Compound, Space group, System, Functional, Remark, Result, experimental value
TlLuTe2, P63/mmc, -, BEEF-vdW, -, volume 35 Å³/atom, -
trigonal lanthanum lutetium oxide, "P3m1, trigonal", -, AM05, -, hole mass (harmonic mean over directions) 1.095 m_e, -
VRuCo2, P4/mmm, -, TM, -, formation energy -0.1 eV/atom, -
double perovskite La2NaO6Ta, -, -, HSE06+BSE, doubtful, binding energy of the lowest direct exciton 0.977 eV; energy of the lowest bright exciton 5.068 eV; refractive index at 589 nm with excitons 2.125, -
monoclinic Be3S3TeZn, "Pm, monoclinic", -, DFT-r2SCAN, -, mean electron effective mass 0.47 m_e, -
MgTaAu6, P4/mmm, +2.4% biaxial strain in the (100) plane, DFT (LDA), -, density of states within about 0.2 eV of the Fermi level 0.573 states/eV per atom, -
orthorhombic MnO8Sn2Ta, "Imm2, orthorhombic", -, DFT-PBEsol, doubtful: the cell isn't fully relaxed, net magnetic moment 0.3 μB/atom, -
RbHgTlCl6, P312, -, HSE12s, -, calculated smallest direct gap 3.522 eV, -
InAl3B2N6, P3m1, at 10 GPa, DFT-PBEsol, -, mean electron effective mass 0.75 m_e, -
ZnHfO3, R-3, -, WC, -, volume 11 Å³/atom, -
ScInGe, Cmcm, -, DFT-r2SCAN, -, lowest optical phonon at the zone centre (negative if imaginary) 50.81 cm⁻¹, -
GaBr2, Cm, -, r²SCAN+rVV10, -, shortest distance from Ga to another atom 2.327 Å, -
Ba2TaTiO6, P4/mmm, -, LAK, -, density of states within about 0.2 eV of the Fermi level 0.243 states/eV per atom, -
cubic Lu4NO3, "Pm-3m, cubic", with the lattice vectors of Sc4NO3, DFT-HSE06, -, calculated band gap 0.0 eV, -
CaLa2Ag6, P6/mmm, -0.8% uniaxial strain along [11-20], DFT-PBEsol, -, "density of states within about 0.2 eV of the Fermi level 0.794 states/eV per atom; energy relative to the unstrained cell 0.208 meV/atom; uniaxial stress, positive in tension -0.383 GPa", -
monoclinic C4H12CuN2O4, "P2_1/c, monoclinic", at 2 gigapascals, DD-r²SCANH, -, largest spin moment on one atom 0.763 μB, -
hexagonal KS2Sc, "P6_3/mmc, hexagonal", -, DFT-r2SCAN, -, formation energy -2.0 eV/atom, -
tetragonal Al3Co2Pt, "P4/mmm, tetragonal", -, DFT (LDA), -, formation energy -0.8 eV/atom, -
tetragonal Fr2H4Pt, "I4/mmm, tetragonal", -, r²SCAN+rVV10, doubtful, hole mass (harmonic mean over directions) 4.978 m_e, -
rhombohedral Co2Ge3Pt5Si5, "R3m, rhombohedral", -, DFT-PBEsol, -, formation energy -0.2 eV/atom, -
beta-Mn-type Al2CMo3, -, -1.6% strain applied along the [111] axis, SG4, -, density of states within about 0.4 eV of the Fermi level 0.662 states/eV per atom, -
monoclinic Co2MoNbRu2, "Cm, monoclinic", -0.5% isotropic strain within the (001) plane, DFT-PBEsol, -, calculated band gap 0.0 eV, -
monoclinic Al5Ni2Ru3, "P2/m, monoclinic", -, DFT-r2SCAN, -, formation energy -0.8 eV/atom, -
Ti2Mo2AgCu3, P4mm, -, PET-OMat-S (machine-learned potential), without LO-TO splitting, highest zone-center phonon frequency 246 cm-1, -
triclinic Au2HgSeSiTe3, "P1, triclinic", -, DFT-r2SCAN, -, hole mass (harmonic mean over directions) 0.441 m_e, -
monoclinic MgSSeTe2Zn3, "Cm, monoclinic", -, DFT-HSE06, -, calculated band gap 2.3 eV, -
rhombohedral CuGePSe, "R3m, rhombohedral", +1.5% isotropic strain within the (10-10) plane, DFT-r2SCAN, -, volume 21 Å³/atom, -
tetragonal PtRu2Zr3, "P4/mmm, tetragonal", -, DFT-r2SCAN, doubtful, density of states within about 0.2 eV of the Fermi level 0.603 states/eV per atom, -
tetragonal As2HfMn2, "I4/mmm, tetragonal", -, DFT (LDA), -, density of states within about 0.2 eV of the Fermi level 0.792 states/eV per atom, -
cubic CuTi3, "Pm-3m, cubic", -, EAM (force field), -, volume 16 Å³/atom, CuTi3 (P4/mmm): volume = 15.53 Å³/atom (diffraction)
Cu2HgSnS2Se2, P1, at 1 GPa, PET-OMat-S (machine-learned potential), -, volume 23 Å³/atom, -
triclinic C6H5BrN2, "P-1, triclinic", at 1 gigapascals, optPBE-vdW, doubtful, mean electron effective mass 5.55 m_e, -